At the r2SCAN+D4 level, GaBN$_2$ in P$\bar{6}$m2, No. 187 (external pressure of 1 GPa) shows an electron effective mass of 0.56 m_0. According to LDA, MnSn2 in I4/mmm (remark: not the ground state) has a density of states N(E) averaged over approximately E$_F$ ± 0.2 eV of 0.901 states/eV per atom, a mean Fermi speed of 4.415 10⁵ m/s, a spin polarization near the Fermi level of -41.93 % and a maximum site-projected spin moment of 3.100 Bohr magnetons. In experiments on MnSn2 (I4/mcm), the ordered moment is 2.33 μB (for Mn). According to HSE06, Ni4Au2Ag3 in C2/m has a computed band gap of 0.00 eV. According to r²SCAN, MnW$_2$Ti in P4/nmm, No. 129 has a density of states N(E) averaged over approximately E$_F$ ± 0.2 eV of 0.534 states/eV per atom.